Simulation summary

According to DFT (LDA), hexagonal CaNiSi2 (No. 194) (+1% uniaxial strain along [0001]) has a density of states within about 0.2 eV of the Fermi energy of 0.315 states/eV per atom.

At the vdW-DF level, tetragonal MoIr3Pt4 (No. 139) (on the lattice of MoCo3Pt4) shows a density of states within about 0.2 eV of the Fermi energy of 1.095 states/eV per atom.

At the SCAN level, monoclinic Nb2Mo3 (No. 12) shows a density of states within about 0.2 eV of the Fermi energy of 0.550 states/eV per atom.

According to BEEF-vdW, MoCrPt6 (P4/mmm) has a density of states within about 0.2 eV of the Fermi energy of 0.873 states/eV per atom, a spin polarization P close to the Fermi level of 48.11 % and a max. atomic spin moment m_s of 3.219 μB.

According to DFT (r2SCAN), monoclinic Ni3PtCu4 (No. 10) has a density of states within about 0.2 eV of the Fermi energy of 0.667 states/eV per atom, a spin polarization P close to the Fermi level of -44.54 % and a max. atomic spin moment m_s of 0.700 μB.

According to PBEsol+SOC, Cu3Au-type VPt3 has a density of states within about 0.2 eV of the Fermi energy of 1.058 states/eV per atom, a max. atomic spin moment m_s of 1.377 μB and a highest atom-resolved orbital moment m_L in absolute value of 0.033 μB. Measurements on VPt3 (phase not stated) find an ordered moment of 1 μB (for V, 1.7 K, atomically ordered).

At the DFT (r2SCAN) level, A15 Mo3Al (No. 223) (remark: doubtful: the average over energy may be far from the value at the Fermi level itself, and can even change the other way) shows a density of states within about 0.2 eV of the Fermi energy of 0.444 states/eV per atom.

At the r2SCAN+rVV10 level, trigonal NbW2S2Se4 (No. 156) shows a density of states within about 0.2 eV of the Fermi energy of 0.349 states/eV per atom.

According to DFT (LDA), rhombohedral CuPS2 (No. 160) has a density of states within about 0.2 eV of the Fermi energy of 0.235 states/eV per atom and an average Fermi velocity of 2.725 10⁵ m/s.

According to DFT (LDA), rhombohedral Cu3In2Sn3 (No. 166) has a density of states within about 0.2 eV of the Fermi energy of 0.326 states/eV per atom.

At the DFT (PBEsol) level, V2MnSn5Si (C2) (+2.4% biaxial strain in the (001) plane) (remark: doubtful) shows a density of states within about 0.2 eV of the Fermi energy of 0.604 states/eV per atom, a spin polarization P close to the Fermi level of -27.73 %, a max. atomic spin moment m_s of 2.655 μB, an elastic strain energy of 7.990 meV atom⁻¹ and an average of the two in-plane principal stresses (tension taken as positive) of 2.640 GPa.

According to HISS, cubic Cd6SnSiNF (No. 216) (remark: doubtful) has a density of states within about 0.2 eV of the Fermi energy of 0.235 states/eV per atom.

At the TASK level, tetragonal CaMgNiGa2 (No. 123) shows a density of states within about 0.2 eV of the Fermi energy of 0.377 states/eV per atom.

At the DFT (PBEsol) level, tetragonal Sc8Si (No. 139) (on the lattice of Hf8Si) shows a density of states within about 0.2 eV of the Fermi energy of 1.658 states/eV per atom, a Hill shear modulus of 32.90 GPa, a VRH-averaged elastic modulus E of 86.76 GPa, a stiffness matrix element C11 of 126.9 GPa, a stiffness matrix element C12 of 44.65 GPa and a stiffness matrix element C13 of 67.52 GPa.

At the r2SCAN-L level, Co2B (P63/mmc) (on the lattice of Pt2B) shows a density of states within about 0.2 eV of the Fermi energy of 0.890 states/eV per atom, a spin polarization P close to the Fermi level of -59.28 % and a max. atomic spin moment m_s of 1.354 μB. In the lab, unstrained Co2B (tetragonal I4/mcm) shows an ordered moment of 0.76 μB (for Co, magnetization).

At the WC level, tetragonal Sc5PtAu4 (No. 123) shows a density of states within about 0.2 eV of the Fermi energy of 0.777 states/eV per atom.

At the rev-vdW-DF2 level, GeC (P3m1) shows a density of states within about 0.2 eV of the Fermi energy of 0.194 states/eV per atom.

According to LDA (VWN), orthorhombic WV2C (No. 63) has a density of states within about 0.2 eV of the Fermi energy of 0.493 states/eV per atom.

According to hybrid DFT (HSE06), tetragonal ScCr2Ge2 (No. 139) (-1.5% biaxial strain in the (001) plane) has a density of states within about 0.2 eV of the Fermi energy of 0.246 states/eV per atom, a max. atomic spin moment m_s of 3.552 μB, an elastic strain energy of 4.291 meV atom⁻¹ and an average of the two in-plane principal stresses (tension taken as positive) of -2.715 GPa.

At the HSE12+SOC level, tetragonal La2Au3Al4Ge (No. 115) (-2% uniaxial strain along [100]) shows a density of states within about 0.2 eV of the Fermi energy of 0.288 states/eV per atom.

At the SCAN level, NbV5C4 (P4/m) shows a density of states within about 0.2 eV of the Fermi energy of 0.490 states/eV per atom.

At the DFT (r2SCAN) level, tetragonal Pt4Si (No. 129) shows a density of states within about 0.2 eV of the Fermi energy of 0.535 states/eV per atom.

According to DFT (r2SCAN), Sb3S2 (I4/mmm) has a density of states within about 0.2 eV of the Fermi energy of 0.470 states/eV per atom.

At the DFT (r2SCAN) level, hexagonal CaCu3Si2 (No. 191) shows a density of states within about 0.2 eV of the Fermi energy of 0.344 states/eV per atom.